Within r²SCAN+rVV10, trigonal intermetallic La2MgIn9 (P-3m1, trigonal) ((0001) in-plane biaxial strain of +3%, no out-of-plane cell relaxation) is found to have a density of states within about 0.4 eV of the Fermi level of 0.510 states/eV per atom.

erniggliite (Tl2As2SnS6) (uniaxially strained by +1.5% along [0001], zero transverse strain) was studied in GGA-PBE, where its mean distance to the nearest neighbour equals 2.480 Å, its shortest distance from Tl to its first shell of neighbours equals 3.213 Å and its longest distance from Tl to its first shell of neighbours equals 3.663 Å.

Within LDA, monoclinic Cd3Zn3STe5 (Cm, monoclinic) (-1.5% isotropic strain within the (001) plane) is found to have a volume of 28.2 Å³ per atom.

Within HSE, cubic CdS (F-43m, cubic) (-3% isotropic strain within the (001) plane) is found to have a calculated band gap of 2.16 eV. In the lab, unstrained CdS (zincblende, F-43m) shows a band gap of 2.53 eV (0 K, direct).

Ti2CGe MAX phase (P6_3/mmc, hexagonal) was studied in GGA-PBEsol, where its lattice constant a equals 3.055 Å, its lattice constant c equals 12.89 Å, its density equals 5.750 g/cm³, its mean distance to the nearest neighbour equals 2.260 Å, its shortest distance from Ti to its first shell of neighbours equals 2.107 Å and its longest distance from Ti to its first shell of neighbours equals 2.107 Å. As measured, Ti2CGe (P63/mmc) has a = 3.07, c = 12.93 Å (MAX phase) and a density of 5.68 g/cm³ (theoretical density from lattice parameters).

rhombohedral In2GaAlO6 (indium gallium aluminum oxide) (R3, rhombohedral) was studied in SevenNet-0 (machine-learned potential), where its volume equals 11.3 Å³ per atom.

Within r²SCAN, monoclinic Ge2Si5C5 (Cm, monoclinic) (pressure: 16 GPa) (remark: doubtful: the cells may differ in a second way, such as a distortion that only some of them made, so their differences needn't come from the stated change) is found to have a volume of 11.7 Å³ per atom.

β-CsCl ((001) in-plane biaxial strain of +2%, no out-of-plane cell relaxation) was studied in HSE06@PBE, where its calculated band gap equals 6.14 eV. In the lab, unstrained CsCl (CsCl type, Pm-3m) shows a band gap of 8.3 eV (mostly low-temperature values).

Within GGA-PBEsol, monoclinic ordered AlP0.5As0.5 (Pm, monoclinic) (remark: without LO-TO splitting) is found to have a highest zone-center phonon frequency of 428 cm⁻¹.

Within HSE06@PBE, GaAl3O6 (R-3) (-2% biaxial strain in the (0001) plane) is found to have a calculated smallest direct gap of 6.826 eV. In experiments on GaAl3O6 (alloy, R-3c), the band gap is 7.88 eV (film, XPS energy-loss onset).

orthorhombic SiC (Imm2, orthorhombic) was studied in HSE06@PBE, where its calculated band gap equals 1.13 eV. When SiC (α (mainly 6H), P63mc) is measured, the band gap is 2.86 eV (298 K).

monoclinic KNaH4N2 (Pm, monoclinic) (pressure: 4.5 GPa) was studied in r²SCAN (remark: doubtful), where its hole mass (harmonic mean over directions) equals 1.233 m_e.

Within PET-OMAD-S+D3(BJ) (machine-learned potential), orthorhombic CuGaSSe (Pmm2, orthorhombic) (+1% isotropic strain within the (001) plane) is found to have an energy relative to the unstrained cell of 1.051 meV/atom and a mean in-plane stress, positive in tension of 0.865 GPa.

SnSiO4 (C2) was studied in GGA-PBEsol, where its calculated band gap equals 2.66 eV.

Within GGA-PBE, orthorhombic VNb2TaS8 (vanadium niobium tantalum sulfide) (Cmmm, orthorhombic) is found to have a volume of 19.9 Å³ per atom.

IrPS (Pmn21) was studied in BLYP, where its calculated smallest direct gap equals 1.750 eV.

monoclinic LaPTe3 (P2_1/m, monoclinic) was studied in GGA-PBE, where its density equals 6.095 g/cm³, its mean distance to the nearest neighbour equals 2.655 Å, its lattice constant a equals 5.982 Å, its lattice constant b equals 7.190 Å, its lattice constant c equals 7.167 Å and its β of the conventional cell equals 102.3 °.

tetragonal In2AlSb3 (indium aluminum antimonide) (I-4m2, tetragonal) (-0.5% isotropic strain within the (001) plane) was studied in GGA-PBEsol, where its energy relative to the unstrained cell equals 0.340 meV/atom and its mean in-plane stress, positive in tension equals -0.332 GPa.

Ga2NP (P3m1) was studied in AM05, where its formation energy equals -0.19 eV per atom.

orthorhombic TaNb2N3 (tantalum niobium nitride) (Amm2, orthorhombic) (uniaxial [100] strain of -0.75%) was studied in PET-MAD-S 1.6 (machine-learned potential), where its volume equals 10.8 Å³ per atom.

Within LDA, BaCdAsF (P4/nmm) is found to have a hole mass (harmonic mean over directions) of 0.333 m_e.

Within GGA-PBE, CdZnO2 (R3m) (-1% biaxial strain in the (0001) plane) is found to have a strain normal to the (0001) plane of 0.833 %.

Within GGA-PBE, monoclinic GeHf2N4 (Pm, monoclinic) is found to have a density of 7.626 g/cm³, a mean distance to the nearest neighbour of 1.959 Å, a lattice constant a of 8.158 Å, a lattice constant b of 3.386 Å, a lattice constant c of 8.614 Å and a β of the conventional cell of 117.2 °.

S (P3221) was studied in SevenNet-0 (machine-learned potential) (remark: doubtful: it relaxed to a cell whose proportions differ from the given one's by over 8%), where its lowest optical phonon at the zone centre (negative if imaginary) equals 19.65 cm⁻¹.

Within LDA, trigonal SnGe2C (P3m1, trigonal) is found to have a density of states within about 0.2 eV of the Fermi level of 0.425 states/eV per atom, a mean Fermi velocity of 7.579 10⁵ m/s, an elastic constant C11 of 189.6 GPa, an elastic constant C12 of 75.96 GPa, an elastic constant C13 of 17.96 GPa and an elastic constant C33 of 70.59 GPa.

TaNb4C5 (R-3m) (+4.5% biaxial strain in the (0001) plane) was studied in PET-OMAD-S (machine-learned potential), where its energy relative to the unstrained cell equals 55.36 meV/atom and its mean in-plane stress, positive in tension equals 18.50 GPa.

orthorhombic Ti3NbSi4 (titanium niobium silicide) (Pmmm, orthorhombic) was studied in TPSS, where its density of states within about 0.2 eV of the Fermi level equals 0.574 states/eV per atom.

trigonal ordered BiTe0.5Se0.5 (P3m1, trigonal) (+1.5% isotropic strain within the (0001) plane) was studied in revPBE+D3(BJ), where its energy relative to the unstrained cell equals 2.959 meV/atom and its mean in-plane stress, positive in tension equals 1.023 GPa.

Within PBE+D3, CaGa2Se4 (I-4) is found to have a hole mass (harmonic mean over directions) of 0.991 m_e.

Within GGA-PBE, tetragonal KSbO2S (P4mm, tetragonal) is found to have a lattice constant a of 3.831 Å, a lattice constant c of 6.715 Å, a density of 3.790 g/cm³, a mean distance to the nearest neighbour of 2.245 Å, a shortest distance from K to its first shell of neighbours of 2.791 Å and a longest distance from K to its first shell of neighbours of 2.791 Å.

tetragonal Ca2ScTaO6 (calcium scandium tantalum oxide) (I4/m, tetragonal) was studied in GGA-PBE (remark: doubtful), where its hole mass (harmonic mean over directions) equals 0.815 m_e.

Within LDA, tetragonal SnPbSeTe (P4/mmm, tetragonal) (uniaxial [001] strain of +1.5%) is found to have an energy relative to the unstrained cell of 2.745 meV/atom and a uniaxial stress, positive in tension of 1.987 GPa.